Calculated properties

| compound | symmetry | system | functional | remark | result | experiment |
|---|---|---|---|---|---|---|
| hexagonal lithium phosphide | - | +1% biaxial strain in the (11-20) plane | r²SCAN | - | mh* (harmonic average over directions) 0.655 m0; strain energy Es 0.886 meV/atom; mean in-plane normal stress in the tension-positive convention 0.987 GPa | - |
| rhombohedral sodium azide | - | +1% uniaxial strain along [11-20] | PBEsol | doubtful: the cell may not be fully relaxed | mh* (harmonic average over directions) 2.281 m0; strain energy Es 0.027 meV/atom; uniaxial stress (+ tensile, − compressive) 0.228 GPa | - |
| ZnO (zinc oxide) | F-43m, no. 216 | +2.4% biaxial strain in the (001) plane, other dimensions held | PBE | - | strain energy Es 11.44 meV/atom; mean in-plane normal stress in the tension-positive convention 5.939 GPa | - |
| rock-salt strontium telluride | - | - | PBEsol | - | unit-cell edge length a 6.615 angstrom; density 4.938 g cm⁻³; mean distance to the closest neighbouring atom 3.308 angstrom | a = 6.66 Å (NaCl type, 298 K), density = 4.83 g/cm³ (rock-salt) |
| YGa2 | P6/mmm, no. 191 | - | r²SCAN | - | volume per atom 20.8 Å3/atom | volume = 21.10 Å³/atom (diffraction) |
| NaLi2Rh3O6 | C2/m | - | HSE06@PBE | - | calculated E_gap 3.15 eV | - |
| Mg3ZnO4 | I4/mmm, no. 139 | +1.2% biaxial strain in the (001) plane | PBEsol on HSE06 bands + SOC | - | isotropic average of the electron mobility at T = 300 K 233.0 cm2/V·s; electron mobility μn (avg. in strained plane, T = 300 K) 235.6 cm2/V·s; cross-plane electron mobility (normal to the strained plane, 300 K) 227.8 cm2/V·s | - |
| MoHfC2 | P-3m1, no. 164 | - | PBEsol | - | C13 179.0 GPa; C33 622.5 GPa; C44 126.4 GPa; Hill-averaged Poisson ratio 0.265; polycrystalline longitudinal elastic wave velocity vl 6.765 km/s; speed of sound (shear waves, polycrystal) 3.828 km/s | - |